DFT results

crystal  space group  functional  remark  result  measured
germane (GeH4)  C2221, orthorhombic  r2SCAN+D4  -  net moment 0.00 μB/atom  -
Al1 O8 Rb1 Se2  C2/m, monoclinic  r2SCAN  -  energy of formation -1.42 eV/atom  -
Cs1 Li1 Si2  I-42d, tetragonal  r2SCAN  -  net moment 0.00 μB/atom  -
P2 S1 Si2  Cc, monoclinic  HSEsol  -  energy of formation -0.31 eV/atom  -
Ba1 O3 Po1  P63mc, hexagonal  r2SCAN  -  density 4.97 g/cm³; energy above competing phases 174 meV/atom; cohesive energy 4.32 eV/atom  -
Ba1 Co1 O2  P3121, trigonal  r2SCAN+U fit to orders, Monte Carlo  -  Néel temperature by the fit to orders 177 K  Néel temperature = 335 K (by magnetic susceptibility, on a powder)
KLaAl4Si4  P-3m1  r2SCAN  -  net moment 0.00 μB/atom  -
Cu2 Na3 Ni3 O10  C2/m, monoclinic  r2SCAN+U  the magnetic order is undecided  net moment 0.00 μB/atom  -